According to PBEsol, Fr2GeRnF6 (space group I4/mmm) (compare: mixture) has a PBEsol equilibrium volume of 23.90 Å³/atom and an energy of formation ΔEf (GGA-PBEsol) of -2.447 eV atom⁻¹.
According to PBE, Y2PtTe2 (space group R-3m) has a density ρ of 6.36 g/cm3, a formation energy ΔEcp relative to the most competing phases of 305 meV atom⁻¹, an energy of cohesion of 4.80 eV atom⁻¹ and a DOS(EF) of 0.10 per eV per atom.
At the r²SCAN+rVV10 level, Zr2AgTlSe5 (space group #11) shows an E_f of -1.13 eV atom⁻¹.
According to r²SCAN+U+rVV10, Fe2Fr7Cl11 (space group #12) has a density ρ of 5.21 g/cm3.
According to PBEsol, AlNi6Ti (space group #123) has a density ρ of 8.01 g/cm3 and a DOS(EF) of 0.74 per eV per atom.
At the a study of an altermagnet's splitting in HSE06 (with PBE+U's k-mesh correction) level, FeMn2F6 (space group #136) shows a HSE06-calculated average altermagnetic (AM) splitting of opposite-spin bands of 0.015 eV.
At the r²SCANh level, Ti2Lu5LiO12 (space group #2) shows a computed smallest valence-to-conduction band separation at the same k-point of 4.64 eV and a density ρ of 8.47 g/cm3.
At the r²SCAN level, RhMnTlSe3 (space group #160) shows a cell volume per atom of 23.5 Å³/atom.
At the r²SCAN+rVV10 level, TlMnCl3 (thallium manganese trichloride) (space group #62) shows a density ρ of 4.98 g/cm3, a formation energy ΔEcp relative to the most competing phases of -13 meV atom⁻¹ and an energy of cohesion of 3.47 eV atom⁻¹. In the lab, TlMnCl3 (phase not stated) shows a density of 4.856 g/cm³ (298 K, from lattice constants).
At the r²SCAN+rVV10 level, PtI2 (platinous iodide) (space group #92) shows a density ρ of 7.66 g/cm3 and an energy of cohesion of 3.10 eV atom⁻¹. Experimentally, PtI2 (P21/c) has a density of 7.65 g/cm³. Experimentally, PtI2 (phase not stated) has a cohesive energy of 2.87 eV per atom (heats of formation).
At the PBE level, AuCa2As (space group #225) shows a net magnetization of 0.00 Bohr magnetons per atom.
According to PBEsol, K2CoH7 (space group Imm2) has an E_f of -0.24 eV atom⁻¹.
According to r²SCAN, Li3SbO4 (lithium orthoantimonate) (space group #65) has a cell volume per atom of 9.4 Å³/atom. When Li3SbO4 (P2/c) is measured, the volume is 9.49 Å³/atom (293 K, diffraction).
According to PBE, InAuYb (space group #189) has a net magnetization of 0.00 Bohr magnetons per atom.
According to HSE06, carbon dioxide phase V has a computed smallest valence-to-conduction band separation at the same k-point of 10.42 eV, a density ρ of 3.23 g/cm3 and a formation energy ΔEcp relative to the most competing phases of 401 meV atom⁻¹. In experiments on CO2 (solid, Pa-3), the density is 1.607 g/cm³ (163 K).
At the PBE level, Lu4O4NCl (space group P-3m1) shows a computed bandgap energy of 2.13 eV.